HSE06 gives Ti3Pt4 (I4/mmm) (+0.8% uniaxial strain along [100]) (remark: without LO-TO splitting) an ω$_{max}$(Γ) of 288 cm^-1.
PBEsol gives HgKSb (P6$_3$/mmc) an arithmetic mean of the Voigt and Reuss shear moduli of 14.12 GPa, a Hill Young's modulus E$_H$ of 35.45 GPa, a c$_{11}$ of 75.63 GPa, a c$_{12}$ of 35.45 GPa, a c$_{13}$ of 7.52 GPa and a c$_{33}$ of 20.79 GPa.
PBEsol predicts that VSb2 (I4/mcm) (-1% biaxial strain in the (110) plane) has a lowest Γ-point phonon frequency excluding acoustic modes (imaginary reported as negative) of 109.8 cm^-1.
vdW-DF2 predicts that KNaSbH (P3m1) has a mean atomic volume of 30.8 Å³/atom.
PBEsol predicts that Cu$_2$W$_3$ (I4/mmm) has a c$_{33}$ of 366.5 GPa, a c$_{44}$ of 88.45 GPa, a VRH Poisson's ratio of 0.344, a longitudinal sound speed in the polycrystalline material of 4.801 km/s, a transverse acoustic velocity v$_T$ in polycrystalline form of 2.340 km/s and a Debye temperature from elastic constants of 323.9 K.
PBEsol+SOC predicts that Co$_5$MnP (P4/mmm) has a DOS near E$_F$ (about ±0.2 eV) of 1.075 states/eV per atom, a largest local spin magnetic moment μ$_{spin}$ of 1.372 μ_B and a largest absolute orbital contribution to an atom's magnetic moment of 0.021 μ_B.
PBEsol gives Mg4CdZnS6 (P2/m) a static k value of 24.7.
HSE06 predicts that SnZn$_2$GeAs$_4$ (I$\bar{4}$) has a mean atomic volume of 24.1 Å³/atom.
r²SCAN gives GaNi$_2$Zr$_2$Sb (I$\bar{4}$2d) (remark: doubtful) an average electron effective mass of 0.66 m_0.
MACE-MPA-0 (machine-learned potential) gives MnCdP (P4/nmm) (remark: doubtful: it relaxed to a cell whose proportions differ from the given one's by over 8%) a lowest Γ-point phonon frequency excluding acoustic modes (imaginary reported as negative) of 79.07 cm^-1.
r²SCAN+D3(BJ)-ATM gives TiZrGe$_2$O$_8$ (I$\bar{4}$) a direction-averaged optical dielectric constant of 5.264, a directionally averaged long-wavelength refractive index of 2.294 and a refractive index difference n$_e$ − n$_o$ of -0.092.
HSE06 predicts that In$_2$ZnSiP$_4$ (I$\bar{4}$2m) has a lowest Γ-point phonon frequency excluding acoustic modes (imaginary reported as negative) of 86.93 cm^-1.
HSE06 gives Ga$_3$InP$_2$Sb$_2$ (P$\bar{4}$m2) (ε$_{biax}$ = -1% in the (001) plane) a calculated VBM–CBM gap of 0.77 eV.
PBEsol predicts that AuCa$_2$N (R3m) has an arithmetic mean of the Voigt and Reuss shear moduli of 31.40 GPa, a Hill Young's modulus E$_H$ of 80.59 GPa, a c$_{11}$ of 101.8 GPa, a c$_{12}$ of 43.25 GPa and a c$_{13}$ of 38.42 GPa.
r²SCAN predicts that W2IrRh (P4/mmm) has a DOS near E$_F$ (about ±0.2 eV) of 0.434 states/eV per atom, an average Fermi velocity of 7.309 10⁵ m/s, a direction-averaged Drude plasma frequency of 6.997 eV, an ab-plane unscreened plasma frequency of 7.441 eV, an intraband plasma energy for polarisation parallel to the c axis of 6.012 eV and a (ρλ)_avg over directions of 8.507 10⁻¹⁶ Ω m².
r²SCAN predicts that SrGaAlS4 (P4/nbm) has a theoretical density of 3.115 g/cm^3, a mean nearest-neighbour (NN) spacing of 2.390 angstrom, a lattice parameter along the a axis of 7.485 angstrom, a lattice constant c of 5.947 angstrom and an average Sr-site bond length (8 nearest neighbors) of 3.158 angstrom.
r²SCAN+D3(BJ)-ATM gives AlSiO3 (P-31m) an average electron effective mass of 1.12 m_0.
r²SCAN predicts that Mo$_4$TaN$_5$ (Amm2) has a formation energy per atom of -0.59 eV per atom.
r²SCAN predicts that Li$_2$RbH$_3$ (I4/mmm) has a direction-averaged optical dielectric constant of 3.144, a directionally averaged long-wavelength refractive index of 1.773 and a refractive index difference n$_e$ − n$_o$ of -0.037.
PBEsol gives HfVCS (P-6m2) (on the lattice of HfNbCS) a resistivity ρ at 300 K of 89.9 μΩ cm.
HSE06 gives CsBe4P3 (P4/mmm) (+1% uniaxial strain along [100]) a calculated VBM–CBM gap of 1.52 eV.
r²SCAN predicts that Y3ScP4 (Pm-3m) has a transverse acoustic velocity v$_T$ in polycrystalline form of 3.975 km/s and a Debye temperature from elastic constants of 467.0 K.
r²SCAN gives HfAg$_2$P$_2$ (P$\bar{3}$m1) a DOS near E$_F$ (about ±0.2 eV) of 0.053 states/eV per atom.
vdW-DF3-opt2 predicts that GaCuSeTe (I2$_1$2$_1$2$_1$) (ε$_{biax}$ = +0.8% in the (100) plane) has a calculated VBM–CBM gap of 0.00 eV. Experiment gives GaCuSeTe (I-42d) a band gap of 1.5 eV (film, optical transmittance and reflectance).
HSE06 gives Al$_2$Ni$_3$Ca (P6/mmm) (P = 8 GPa) (remark: without LO-TO splitting) an ω$_{max}$(Γ) of 423 cm^-1.
PET-OMat-S (machine-learned potential) predicts that Al$_2$Pd$_4$TiHf (P$\bar{6}$m2) has a lowest Γ-point phonon frequency excluding acoustic modes (imaginary reported as negative) of 69.91 cm^-1.
BEEF-vdW predicts that AlB2-type TaB$_2$ (ε$_{biax}$ = +1.2% in the (10$\bar{1}$0) plane) has a mean atomic volume of 9.4 Å³/atom. Measurements on unstrained TaB2 (P6/mmm) find a volume of 8.98 Å³/atom (diffraction).
PBEsol gives half-Heusler PtHfGe (uniaxial [001] strain of +1.2%) a calculated VBM–CBM gap of 1.13 eV.
PBEsol predicts that ZnO (F-43m) (+4.5% uniaxial strain along [001]) has a mean atomic volume of 11.8 Å³/atom. Experiment gives unstrained ZnO (P63mc) a volume of 11.80 Å³/atom (diffraction).
r²SCAN gives CdIrSr$_2$ (Cm) (ε$_{biax}$ = +0.75% in the (001) plane) a DOS near E$_F$ (about ±0.2 eV) of 0.691 states/eV per atom, an average Fermi velocity of 4.206 10⁵ m/s, an elastic strain energy of 1.312 meV per atom and an average in-plane stress (σ$_{xx}$ + σ$_{yy}$)/2 (tensile > 0) of 0.784 GPa.
r²SCAN+rVV10 gives Ge$_2$Se (P2$_1$/m) a mean atomic volume of 24.6 Å³/atom.
LDA gives AgCdZr$_4$ (P4/mmm) a DOS near E$_F$ (about ±0.2 eV) of 0.970 states/eV per atom.